First-principles data

| formula | space group | functional | result | lab value |
|---|---|---|---|---|
| Y5Co2Au | I4/mcm | r²SCAN | density of electronic states at εF 0.83 per eV per atom | - |
| PtIn6Ga2O8 | Fm-3m | r²SCAN | electron effective mass 0.14 m₀ | - |
| RbBrCl6 | C2/m | r2SCAN+rVV10 | number of 4p electrons per rubidium atom in filled states 6.0; DOS-weighted average of E − E_VBM over occupied Rb 4p states -9.02 eV; number of 4p electrons per bromine atom in filled states 4.8; DOS-weighted average of E − E_VBM over occupied Br 4p states -2.49 eV; number of 3p electrons per chlorine atom in filled states 5.1; DOS-weighted average of E − E_VBM over occupied Cl 3p states -2.23 eV | - |
| Sc4SbTeSe2 | P2/m | r²SCAN | bare conduction-electron plasma energy Ep 3.41 eV; minimum unscreened ħω_p over polarizations 2.87 eV; first (lowest) plasmon energy 17.30 eV; total solar absorptance of an opaque surface 55 %; T_lum (film thickness 10 nm) 52 %; width of the photon-energy range with hyperbolic dispersion 0.18 eV | - |
| YAgMo2O8 | P-1 | r²SCAN | DOS effective mass md* of the conduction band 2.5 m₀; conduction-band effective DOS at room temperature 9.9e+19 per cm³; spacing of the two lowest CBs 0.58 eV; mh* 2.2 m₀; mh* (DOS) 4.6 m₀; effective DOS Nv (T = 300 K) 2.5e+20 per cm³ | - |
| LaMoO4Br | Pc | r²SCAN | number of 5d electrons per lanthanum atom in filled states 1.1; DOS-weighted average of E − E_VBM over occupied La 5d states -3.43 eV; number of 4f electrons per lanthanum atom in filled states 0.2; DOS-weighted average of E − E_VBM over occupied La 4f states -2.59 eV; number of 4d electrons per molybdenum atom in filled states 3.4; DOS-weighted average of E − E_VBM over occupied Mo 4d states -5.15 eV | - |
| Ca6PN2I3 | C2/m | r2SCAN+rVV10 shifted to the HSE06 gap | static refractive index n(0) 2.29; ε_inf 5.26; index of refraction n for 589 nm light 2.44; static electronic birefringence 0.037; birefringence at 589 nm 0.033; Abbe number 11 | - |
| C6H18Cl2N2O2Zn | P21 | r2SCAN+rVV10 | volume per atom 10 Å^3/atom | volume = 10.12 Å³/atom (diffraction) |
| Na2MnSe3 | C2/m | r²SCAN | magnetization M 0.0 Bohr magnetons per atom | - |
| RbKSeO3 | P-3m1 | r²SCAN | E(VB) − E(VB−1) 0.02 eV | - |
| VCrB4 | I-4m2 | r²SCAN | nearest-neighbour B–B distance 1.71 angstrom; nearest-neighbour bond length d(Cr–B) 2.28 angstrom; nearest-neighbour bond length d(V–B) 2.29 angstrom | - |
| Cs2HfSeS2 | Cmcm | r2SCAN+rVV10 | effective hole mass along the crystallographic c axis 0.48 m₀; hole effective mass along the b axis 0.94 m₀; hole effective mass along [100] 23 m₀ | - |
| K3LuF6 | C2/m | r²SCAN | ⟨q_Bader⟩(K) 0.90 e; ⟨q_Bader⟩(Lu) 2.32 e; ⟨q_Bader⟩(F) -0.84 e | - |
| Li2PaNpO6 | R-3 | r²SCAN | electron effective mass 13.00 m₀ | - |
| BaBiSe3 | C2/m | r2SCAN+rVV10 | electron effective mass 0.19 m₀ | - |
| CaBi | C2/m | r2SCAN+rVV10 | ⟨q_Bader⟩(Ca) 1.36 e; ⟨q_Bader⟩(Bi) -1.36 e | - |